DFT results

| Crystal | Symmetry | Case | Theory | Volume [Å³/atom] | experimental value |
|---|---|---|---|---|---|
| ordered InP<sub>0.5</sub>As<sub>0.5</sub> | No. 115 | (110) biaxial strain, ε = +1% | GFN1-xTB (tight binding) | 27.4 | - |
| CoNiSnSi | No. 99 | (001) biaxial strain, ε = -0.5% | AM05 | 13.4 | - |
| hexagonal vanadium diboride | - | - | GGA-PBE | 7.8 | volume 7.93 Å³/atom (295 K, diffraction) |
| ScBiAlInO<sub>6</sub> | No. 146 | - | GGA-PBE | 13.7 | - |
| TaCoAl | No. 65 | - | GGA-PBE | 14.3 | - |
| ordered W<sub>0.25</sub>Mo<sub>0.75</sub>Te<sub>2</sub> | No. 6 | - | PBE+rVV10L | 25.9 | - |
| ordered W<sub>0.5</sub>Mo<sub>0.5</sub>O<sub>3</sub> | No. 225 | ε_[111] = +1%, uniaxial | TPSS | 14.1 | - |
| Sc3AlN4 | P21/m | -1.2% biaxial strain in the (001) plane | GGA-PBEsol | 10.3 | - |
| GeSSe | No. 1 | - | GGA-PBEsol | 25.1 | - |
| ordered In<sub>1.5</sub>Ga<sub>0.5</sub>O<sub>3</sub> | No. 155 | - | GGA-PBEsol | 12.0 | - |
| 3R-tungsten disulphide | - | - | PET-OMAD-S+D3(BJ) (machine-learned potential) | 16.5 | volume 17.74 Å³/atom (diffraction) |
| Sr2Hf7O16 | R-3 | -0.75% biaxial strain in the (0001) plane | MACE-MPA-0 (machine-learned potential) | 12.6 | - |
| Ga<sub>7</sub>PAs<sub>6</sub> | No. 160 | - | PET-MAD-S 1.6 (machine-learned potential) | 22.4 | - |
| AlInMnNi | No. 123 | (001) biaxial strain, ε = +1% | DFT-LDA | 13.5 | - |
| 14H-SiC | P3m1 | +0.8% uniaxial strain along [1-100] | EDIP (force field) | 10.4 | unstrained SiC (P3m1): volume 10.35 Å³/atom (diffraction) |
| TiO2(B) | C2/m | +1% uniaxial strain along [010] | PET-OMAD-S (machine-learned potential) | 11.8 | unstrained TiO2 (P42/mnm): volume 10.39 Å³/atom (300 K, diffraction) |
| Pt<sub>3</sub>Mg<sub>3</sub>Ga<sub>2</sub> | No. 25 | - | SevenNet-l3i5 (machine-learned potential) | 16.1 | - |
| ZrGe<sub>3</sub>O<sub>8</sub> | No. 47 | - | rigid-ion Morse (force field) | 10.3 | - |
| Cd3ZnSeTe3 | R3m | - | DFT-LDA | 30.3 | - |
| InTl<sub>2</sub>GaSe<sub>4</sub> | No. 10 | (001) biaxial strain, ε = +1.5% | PET-OMAD-S (machine-learned potential) | 25.6 | - |
| Sn<sub>2</sub>Sb<sub>2</sub>O<sub>7</sub> | No. 14 | - | GGA-PBE | 20.5 | - |
| TiW<sub>6</sub> | No. 69 | (001) biaxial strain, ε = +2.4% | PET-OMAD-S (machine-learned potential) | 16.1 | - |
| CuZn<sub>4</sub>O<sub>5</sub> | No. 44 | - | GGA-PBEsol | 11.7 | - |
| Ti<sub>2</sub>Cr<sub>2</sub>AlN<sub>3</sub> | No. 186 | (0001) biaxial strain, ε = -1.5% | GGA-PBE | 10.6 | - |
| HfSSe | No. 156 | - | r2SCAN+D3(BJ) | 23.6 | - |
| Ba<sub>2</sub>SrTi<sub>3</sub>O<sub>9</sub> | No. 123 | ε_[001] = +1%, uniaxial | GGA-PBE | 12.8 | - |
| h-BN | P63/mmc | -1% uniaxial strain along [11-20] | rev-vdW-DF2 | 8.9 | unstrained BN (P63/mmc): volume 9.04 Å³/atom (diffraction) |
| NaBaCeAsO₆ | F4̄3m | -4.5% equibiaxial strain in (001) | GGA-PBEsol | 12.6 | - |
| ordered Si<sub>0.5</sub>Ge<sub>0.5</sub> | No. 160 | (0001) biaxial strain, ε = +1% | r²SCAN | 21.7 | - |
| cubic antiperovskite K<sub>3</sub>OCl | - | - | GGA-PBEsol | 26.6 | - |
| Ti<sub>4</sub>NbN<sub>5</sub> | No. 166 | ε_[0001] = +1.6%, uniaxial | GFN1-xTB (tight binding) | 8.6 | - |
| MgPb | No. 187 | - | PBE+D3(BJ)+SOC | 25.9 | - |